compound  symmetry  system  method  atomic volume [Å^3/atom]  experiment
Ca3HfTiO7  No. 107  -  r²SCAN  13.0  -
TlBiI4  No. 65  -  GGA-PBEsol  46.0  -
rocksalt ZrC  No. 225  -  GGA-PBE  13.0  volume 12.98 Å³/atom (298 K, diffraction)
La2PdSi6  No. 38  -  GGA-PBEsol  19.9  -
ordered Sr3Si0.5Ge0.5O  No. 44  -  GGA-PBE  26.2  -
SnHg4SeTe4  No. 160  -  rev-vdW-DF2  28.0  -
TiNb3Al2C2  No. 164  under biaxial strain of -1% in the (0001) plane  PET-OMAD-S (machine-learned potential)  13.9  -
LiAsNF  R3m  -  PET-MAD-S 1.6+D3(BJ) (machine-learned potential)  12.0  -